DFT results

compound & symmetry & lab value & method & result \\
\hline
Cr1 Cu1 Hf1 Se4 & Imma & - & Boltzmann equation in r²SCAN & share of the lattice thermal conductivity that is tunnelling between modes at 300 K by the Boltzmann equation in r2SCAN 4.10 %; mean width of the phonons, as a share of their frequency, in r2SCAN at 300 K 2.2 % \\
B1 Ca1 O4 Sc1 & Pnma & - & r2SCAN & static permittivity 13.1 \\
BiGaTe & Pnma & - & r²SCAN+rVV10 & density 7.20 g/cm³; energy above competing phases 24 meV/atom; cohesive energy 2.95 eV/atom \\
O6 Rb1 Te2 Y1 & Pnma & volume = 17.90 Å³/atom (298 K, diffraction) & r2SCAN & volume 18.2 Å³/atom \\